Within r²SCAN, Na4Ba5W7O28 [P-4] (remark: without LO-TO splitting) is found to have an ω_max(Γ) of 939 cm^-1.
Within PBEsol, harmonic, PmCuOSe [P4/nmm] is found to have a highest lattice vibrational frequency ν_max at the PBEsol level of 565 cm^-1, a most negative phonon frequency (PBEsol, 0 if no imaginary modes) of 0 cm^-1 and a lowest zone-centre optic phonon wavenumber calculated with PBEsol (negative when imaginary) of 64 cm^-1.
LiGa3Sb2Se2 [P-4m2] was studied in r²SCAN, where its formation energy equals -0.59 eV atom⁻¹.
Within r²SCAN, RaNi2As2 [I4/mmm] is found to have a total magnetic moment per atom of 0.00 μB/atom.
HoThSbO2 [P4/nmm] was studied in r²SCAN, where its formation energy equals -3.02 eV atom⁻¹.
Within r²SCAN, Li5NpO6 [C2/m] is found to have a total magnetic moment per atom of 0.00 μB/atom.
Sb2Te2Se [Cm] was studied in rev-vdW-DF2, where its formation energy equals -0.14 eV atom⁻¹.
YAlSi [Cmcm] was studied in r²SCAN, where its V/N equals 19.6 Å³ per atom. Experimentally, it has a volume of 19.57 Å³/atom (diffraction).
InTeI [P21/c] was studied in HSE06+D3, where its computed VBM–CBM gap equals 2.37 eV.
RhSbAs [P21/c] was studied in r²SCAN, where its ρ equals 8.38 g/cc, its E_coh per atom equals 4.10 eV atom⁻¹ and its DOS at EF equals 0.058 per eV per atom. When it is measured, the density is 8.55 g/cm³ (arsenopyrite, 298 K).
Within r²SCAN, Li2NiH4 [Cmce] is found to have a V/N of 8.0 Å³ per atom.
Within r2SCAN+rVV10, Na2MgZnP2 [Ibam] is found to have a computed smallest valence-to-conduction band separation at the same k-point of 2.01 eV.
Within optB86b-vdW, Bi2SnTe4 [R-3m] is found to have a total magnetic moment per atom of 0.00 μB/atom.
ZnGaSnP3 [Cm] was studied in r²SCAN, where its r2SCAN-calculated ε_inf equals 10.16.
Be3B3C3N [P63/mmc] was studied in r²SCAN, where its formation energy equals -0.11 eV atom⁻¹.
Within r2SCAN+D4, tetragonal silver monoiodide [P4/nmm] is found to have a ρ of 6.13 g/cc and an energy relative to the most stable decomposition products of -84 meV atom⁻¹. Experiment gives AgI (phase not stated) a density of 5.68 g/cm³ (298 K).
Ca3YbS4 [Pm-3m] was studied in HSE, where its computed smallest valence-to-conduction band separation at the same k-point equals 1.44 eV.
In4SeCl2 [Cc] was studied in r2SCAN+rVV10, where its total magnetic moment per atom equals 0.00 μB/atom.
Within r2SCAN+D4, alpha-titanium nitride iodide [Pmmn] is found to have a V/N of 21.1 Å³ per atom. In experiments on TiNI (Pmmn), the volume is 20.68 Å³/atom (diffraction).
ErGa4 [Imma] was studied in PBEsol, quasi-harmonic to first order, where its PBEsol coefficient of linear thermal expansion (CLTE) at 300 K, averaged over the three axes equals 18.1 ×10⁻⁶ K⁻¹, its Grüneisen γ (PBEsol, 300 K) equals 1.88 and its PBEsol temperature derivative of pressure at constant volume at 300 K equals 4.21 MPa/K.
Within r²SCAN, Hf2Ni2Bi5 [R3m] is found to have a formation energy of -0.22 eV atom⁻¹.
KInO [C2/m] was studied in HSE, where its computed VBM–CBM gap equals 0.87 eV.
Within r²SCAN, AgCu2PSe3S [Pmn21] is found to have a formation energy of -0.23 eV atom⁻¹.
AgHgAuS2 [C2/c] was studied in r²SCAN, where its V/N equals 24.0 Å³ per atom.